| Crystal | Symmetry | System | Theory | Atomic volume [Å³/atom] | measured |
|---|---|---|---|---|---|
| strontium copper nickel phosphide SrCuNiP$_2$ | C2, no. 5 | - | r²SCAN | 15.9 | - |
| CF4 | C2/c | at 2 GPa | LDA | 9.9 | CF4 (C2/c) at ambient pressure: volume 13.32 Å³/atom (diffraction) |
| SiSn | P3m1, no. 156 | - | r²SCAN | 27.2 | - |
| intermetallic Be$_5$Fe | F$\bar{4}$3m, no. 216 | uniaxial strain ∥ [001]: +1.5% | LDA | 7.9 | - |